DFT results

Calculations on InAlO3 in C2/m with MACE-MPA-0+D3(BJ) (machine-learned potential) yield a bulk modulus of 149 GPa.
With DFT-PBE, we obtain for ZnPtO3 in Cmcm (at 2 GPa) a volume of 10.6 Å³/atom.
With DFT (LDA), we obtain for Ga₄AlIn₃Sb₈ in R3m a volume of 30.0 Å³/atom.
Calculations on Fe₅Mn₃Pt₂ in R-3m with LAK yield a net magnetic moment of 2.58 μB/atom.
Calculations on SiGe in P-6m2 with HSEsol yield a computed smallest direct gap of 0.783 eV.
With MACE-MPA-0 (machine-learned potential), we obtain for Zn₃P₂O₈ in C2/c (+2.4% uniaxial deformation along [001]) an energy relative to the unstrained cell of 0.888 meV/atom and a uniaxial stress, positive in tension of 0.918 GPa.
Calculations on Ga₃P₂As in P3m1 (+1.6% (0001) biaxial strain, out-of-plane dimension fixed) with DFT-PBEsol yield a mean distance to the nearest neighbour of 2.386 Å, a shortest distance from P to its first shell of neighbours of 2.364 Å and a longest distance from P to its first shell of neighbours of 2.406 Å.
With DFT (LDA), we obtain for Hf₂Mo₂C₃N in R3m a density of states within about 0.2 eV of the Fermi level of 0.333 states/eV per atom.
With PET-OMAD-S (machine-learned potential), we obtain for TiNbB4 in P6/mmm a volume of 8.7 Å³/atom.
Calculations on In₂GaYN₄ in Pm (-2% uniaxial deformation along [001]) with GW (G0W0@PBE) yield a computed smallest direct gap of 1.343 eV.
Calculations on In₂GaSb₃ in Cm with DFT-PBEsol yield a density of 5.652 g/cm³, a mean distance to the nearest neighbour of 2.724 Å, a lattice constant a of 23.44 Å, a lattice constant b of 4.515 Å, a lattice constant c of 7.825 Å and a β of the conventional cell of 109.4 °.
With DFT-PBE, we obtain for T′-La₂CuO₄ (remark: doubtful) a density of states within about 0.2 eV of the Fermi level of 0.125 states/eV per atom.
Calculations on Cs₂Sn₂Cl₃I₃ in P-4m2 with DFT-PBEsol yield a volume of 40.3 Å³/atom.
With DFT-HSE06, we obtain for ordered Ga₀.₁₂₅Al₀.₈₇₅As in P-4m2 (under biaxial strain of +2% in the (001) plane) a computed band gap of 1.89 eV.
Calculations on ScPb2NbO6 in Pmm2 (-2% biaxial strain in the (010) plane) with DFT-PBEsol (remark: doubtful) yield a mean electron effective mass of 0.78 m_e.
Calculations on alpha-SnO (under biaxial strain of +1% in the (001) plane) with rVV10 yield a strain normal to the (001) plane of -0.970 %.
With SevenNet-l3i5 (machine-learned potential), we obtain for double perovskite Ba₂CoMoO₆ (under biaxial strain of +1% in the (001) plane) an energy relative to the unstrained cell of -0.229 meV/atom and a mean in-plane stress, positive in tension of 0.214 GPa.
With DFT-r2SCAN, we obtain for TiMoN₂ in C2/m a density of states within about 0.4 eV of the Fermi level of 0.363 states/eV per atom.
With PET-OMat-S (machine-learned potential), we obtain for a sheet of H2CdO2 (-1% biaxial strain in its plane) an energy relative to the unstrained cell of 0.911 meV/atom and a mean in-plane stress, positive in tension of -0.682 N/m.
Calculations on A-type Sc₂O₃ with B3LYP yield a computed smallest direct gap of 5.925 eV. Experimentally, Sc2O3 (cubic, Ia-3) has a band gap of 6.0 eV.
Calculations on CoCu in P63/mmc (+0.8% uniaxial strain along [1-100]) with DFT-PBE yield a net magnetic moment of 0.77 μB/atom.
Calculations on AgAuTe in Cmcm (-4.5% uniaxial deformation along [001]) with PET-OMat-S+D3(BJ) (machine-learned potential) (remark: doubtful: it relaxed to a cell whose proportions differ from the given one's by over 8%) yield a volume of 23.3 Å³/atom.
Calculations on C15 ZrCo₂ in Fd-3m (magnetic ordering: ferromagnetic) with DFT-PBE yield a computed band gap of 0.00 eV.
Calculations on Ti₃GeO₈ in P3m1 (under biaxial strain of +1% in the (11-20) plane) with DFT-PBEsol (remark: doubtful) yield a hole mass (harmonic mean over directions) of 1.330 m_e.
Calculations on Sc₂O₂Se in I4/mmm (10 GPa) with DFT-PBE yield a hole mass (harmonic mean over directions) of 0.466 m_e.
With PBE+U, we obtain for GdZn₂Ge in Pnma a net magnetic moment of 0.00 μB/atom.
Calculations on Ti₃Co₃Ge₂Si in P-6 with PET-OMat-S (machine-learned potential) yield an elastic constant C44 of 102.1 GPa, a Poisson's ratio (Hill average) of 0.294, a longitudinal speed of sound in a polycrystal of 6.390 km/s, a transverse speed of sound in a polycrystal of 3.454 km/s and an elastic Debye temperature of 481.8 K.
Calculations on ordered Mg₀.₅Cd₀.₅S in P3m1 with DFT (LDA) yield a computed band gap of 1.75 eV.
With DFT-PBE, we obtain for ZnGeN₂ in P3m1 (+2.4% uniaxial deformation along [11-20]) an energy relative to the unstrained cell of 3.626 meV/atom and a uniaxial stress, positive in tension of 4.423 GPa.
With DFT-PBE, we obtain for A15 V3As in Pm-3n (+1% biaxial strain in the (110) plane) a volume of 13.4 Å³/atom.
With CHGNet 0.3.0 (machine-learned potential), we obtain for AgTaO₃ in Pm-3m (under biaxial strain of -2% in the (001) plane) a volume of 12.4 Å³/atom. When unstrained AgTaO3 (R3c) is measured, the volume is 12.10 Å³/atom (diffraction).
With DFT-r2SCAN, we obtain for BaSrZr₂O₆ in Imm2 (remark: doubtful) a hole mass (harmonic mean over directions) of 2.374 m_e.